monoclinic Ca<sub>3</sub>Tl<sub>3</sub>SeS<sub>2</sub>Cl<sub>3</sub> in Cm, #8, [100] axis strained uniaxially by +1%
functional: DD-r2SCANH
calculated band-gap energy: 4.0 eV

cubic MgTlCl<sub>3</sub> in Pm-3m, #221
functional: GGA-PBEsol
remark: without LO-TO splitting
maximum zone-center phonon frequency (no LO-TO splitting): 299 1/cm

Pb5S4Se in C2/m
functional: PET-OMat-S (machine-learned potential)
compression modulus: 49 GPa

SrCa3Ag6Ga2 in R3m
functional: optB88-vdW
density of states within about 0.4 eV of the Fermi energy: 0.493 states/eV per atom

tetragonal Zr<sub>2</sub>RuHg in P4/mmm, #123, in the Zr<sub>2</sub>RuZn lattice
functional: revTPSS
density of states within about 0.2 eV of the Fermi energy: 0.704 states/eV per atom
⟨v<sub>F</sub>⟩: 3.642 10⁵ m/s

CaIrCuZn in R3m
functional: r²SCAN
elastic constant C<sub>13</sub>: 18.86 GPa
elastic constant C<sub>33</sub>: 98.34 GPa
elastic constant C<sub>44</sub>: 13.84 GPa
Poisson's ratio (Hill): 0.312
longitudinal wave velocity of the polycrystalline aggregate: 3.855 km/s
polycrystalline shear wave velocity: 2.013 km/s

tetragonal strontium hafnium oxide in I4/mcm, #140, +1.5% biaxial strain parallel to (110), zero out-of-plane strain
functional: HSE06
calculated direct band gap: 5.548 eV
measured: SrHfO3 (Pnma): band gap 6.1 eV (film, spectroscopic ellipsometry)

trigonal GeGaAsSe in P3m1, #156
functional: HSE06+D3(BJ)
remark: doubtful
m<sub>e</sub>*: 0.24 m₀

palmierite-type strontium orthovanadate, -3.6% biaxial strain parallel to (0001), zero out-of-plane strain
functional: GGA-PBEsol
lowest zone-center optical phonon frequency (negative if imaginary): -33.66 1/cm
orientationally averaged electronic relative permittivity ε<sub>r</sub>,∞: 4.094
directionally averaged long-wavelength refractive index: 2.023
signed birefringence (n<sub>ε</sub> − n<sub>ω</sub>): 0.007

monoclinic tellurium(IV) oxide in C2, #5, pressure: 4.5 GPa
functional: WC
calculated direct band gap: 2.668 eV
measured: TeO2 (alpha-TeO2 (paratellurite), P41212) at ambient pressure: smallest direct gap 3.79 eV (powder, diffuse reflectance spectroscopy)

Ti2MoVN4 in P3m1
functional: r²SCAN
remark: without LO-TO splitting
maximum zone-center phonon frequency (no LO-TO splitting): 620 1/cm

tetragonal SrPtSi<sub>3</sub> in I4mm, #107
functional: HSE06
calculated band-gap energy: 0.0 eV